{"formula": "ordered K0.5Li0.5HTe", "sg": "#6", "case": "-0.8% [001] uniaxial strain", "xc": "PW91", "theoretical direct gap E_g,dir [eV]": 2.283}
{"formula": "GeSi2N4", "sg": "#6", "case": "under +4.5% shear between [010] and [100]", "xc": "DFT (PBE)", "direction-averaged hole mass m_h (harmonic mean) [m_0]": 1.164, "elastic strain energy [meV/atom]": 6.157, "shearing stress [GPa]": 3.876}
{"formula": "wurtzite GaP", "sg": "P63mc", "xc": "DFT (r2SCAN)", "remark": "without LO-TO splitting", "highest Γ-point phonon frequency [cm-1]": 379, "measured": "GaP (F-43m): highest zone-centre phonon 366 cm⁻¹ (300 K, infrared reflectivity)"}
{"formula": "TiO2", "sg": "Pnma", "xc": "DFT (PBE)", "density [g cm⁻³]": 2.599, "mean distance to the closest neighbouring atom [Å]": 1.841, "length of lattice vector a [Å]": 5.979, "cell length b [Å]": 3.771, "lattice constant c [Å]": 9.052, "smallest separation between any titanium atom and another atom [Å]": 1.784, "measured": "TiO2 (rutile, P42/mnm): density 4.2 g/cm³ (293 K)"}
{"formula": "Cu3Ga intermetallic", "sg": "#221", "case": "in the unit cell of Ni3Ga", "xc": "SevenNet-0 (machine-learned potential)", "lowest zone-center optical phonon frequency (negative if imaginary) [cm-1]": 146.8}
{"formula": "LuCrO3 (lutetium chromite)", "sg": "#167", "xc": "DFT (PBE)", "ΔE_f [eV/atom]": -2.77}
{"formula": "ZrSiC2", "sg": "R3m", "xc": "DFT (PBEsol)", "remark": "doubtful: the cell is unstable against strain in DFT", "single-crystal elastic constant C11 [GPa]": 282.7, "single-crystal elastic constant C12 [GPa]": 93.00, "single-crystal elastic constant C13 [GPa]": 96.58, "single-crystal elastic constant C33 [GPa]": 362.6, "single-crystal elastic constant C44 [GPa]": -18.19}
{"formula": "PTaO4", "sg": "#65", "xc": "MACE-MPA-0+D3(BJ) (machine-learned potential)", "compression modulus [GPa]": 168}
{"formula": "GeBr4", "sg": "P-43m", "case": "+3% biaxial strain in the (001) plane", "xc": "rev-vdW-DF2", "remark": "doubtful", "direction-averaged hole mass m_h (harmonic mean) [m_0]": 2.444}
{"formula": "zinc-blende Si0.5Ge0.5", "case": "(001) in-plane biaxial strain of +1%, no out-of-plane cell relaxation", "xc": "DFT (PBEsol)", "remark": "without LO-TO splitting", "highest Γ-point phonon frequency [cm-1]": 399, "measured": "Si0.5Ge0.5 (diamond-type random alloy, Fd-3m): highest zone-centre phonon 490 cm⁻¹ (film, 300 K, Raman scattering)"}
{"formula": "W2MoGeSi5", "sg": "Cm", "xc": "DFT (PBE)", "remark": "doubtful", "D(E) averaged from about 0.2 eV below to about 0.2 eV above E_F [states/eV per atom]": 0.104}
{"formula": "TiSnS4 (titanium tin sulfide)", "case": "2D form, in the unit cell of ZrSnS4", "xc": "DFT (r2SCAN)", "electron affinity χ [eV]": 6.43}
{"formula": "ZrSn3C4 (zirconium tin carbide)", "sg": "#215", "case": "+0.5% [001] uniaxial strain", "xc": "DFT (PBEsol)", "total (electronic + ionic) dielectric constant": 16.2}
{"formula": "GaS (gallium(II) sulfide)", "sg": "#166", "case": "-3% [1-100] uniaxial strain", "xc": "DFT-LDA", "volume per atom [Å³ per atom]": 20.5, "measured": "unstrained GaS (P63/mmc): volume 21.57 Å³/atom (diffraction)"}
{"formula": "GaAgSeTe", "sg": "#9", "case": "ε_biax = -1.2% in the (001) plane", "xc": "GLLB-SC", "effective mass of electrons [m_0]": 0.07}
{"formula": "In2GaAlN4", "sg": "P3m1", "case": "P3m1 order with 30% unlike pairs", "xc": "GFN1-xTB (tight binding)", "relative energy taking the P3m1 atomic ordering with 20% unlike-species pairs as zero [meV/atom]": -17.78}